DD-RSH-CAM gives a zinc substitutional on cobalt in CoAsO₄ [Pnc2] (1 in 4) a computed largest gap near EF of 2.781 eV, a computed energy of the lowest unoccupied state relative to the highest occupied state of 1.320 eV, a net spin magnetic moment per cell of 1 Bohr magnetons and a largest atomic spin magnetic moment of 0.431 Bohr magnetons.
HISS gives the (101̄0) surface of PtHf₆Se₂ [P6̄2m] (19.2 Å film) (remark: doubtful: it includes the strain energy of another functional's geometry) a surface energy γ of 1.20 J m-2.
v2-sregTM gives a neutral titanium-site vacancy (3-fold site) in Ti₇As₂S₂ [Imm2] (33-atom cell) a density of states within about 0.4 eV of the Fermi energy of 0.750 states/eV per atom.
MACE-MPA-0 (machine-learned potential) gives wolframite-type gallium niobate a mean atomic volume of 11.1 Å³ per atom. Experiment gives GaNbO4 (C2) a volume of 12.59 Å³/atom (diffraction).
HISS predicts that the (010) surface of BiSc₂SbO₈ [Cmmm] (10.4 Å film) has an ionization potential of 9.19 eV.
HISS predicts that a scandium substitutional on titanium in Cu3Au-type Pt₃Ti (1 in 8) (remark: doubtful) has a density of states within about 0.4 eV of the Fermi energy of 0.201 states/eV per atom.
PET-OMat-S (machine-learned potential) predicts that Cd substituting for Ga in MnCoGa2 [I4/mmm] (1 in 16) has a substitution energy E_sub of 0.92 eV.
HSE06 gives a nitrogen substitutional on arsenic in NaCl-type indium arsenide (1 in 16) (remark: doubtful: it includes the strain energy of another functional's geometry) a substitution energy E_sub of 1.46 eV.
HSE06 predicts that Bi₂LaSb₂ [Cmcm] has a computed electronic band gap of 0.00 eV.
HSE06 gives ordered Pt₃Ge₁.₅Si₀.₅ [Amm2] a density of states within about 0.2 eV of the Fermi energy of 0.323 states/eV per atom.
HISS+SOC predicts that the (100) surface of Sr₂GeAsSb [P1̄] (13.5 Å film) (remark: doubtful: this k-mesh is coarse for a metal) has an ionization potential of 3.83 eV.
HSE06 gives the (100) surface of Cu₈Si [I4/mmm] (7.5 Å film) a density of states within about 0.2 eV of the Fermi energy of 0.258 states/eV per atom.
r2SCAN gives a fluorine substitutional on oxygen (6-fold site) in NpNa₄O₅ [I4/m] (1 in 15) a net spin magnetic moment per cell of 4 Bohr magnetons and a largest atomic spin magnetic moment of 1.633 Bohr magnetons.
r2SCAN+SOC predicts that the (100) surface of CuLaS₂ [Pnma] (21.5 Å film) has an electron affinity (EA) of 3.19 eV.
HSE06 gives a cadmium substitutional on gold in AlAuY [Pnma] (1 in 8) a substitution energy E_sub of 1.37 eV.
optPBE-vdW predicts that MnCaSrSe₃ [Cmcm] (remark: not the ground state) has a largest atomic spin magnetic moment of 4.116 Bohr magnetons.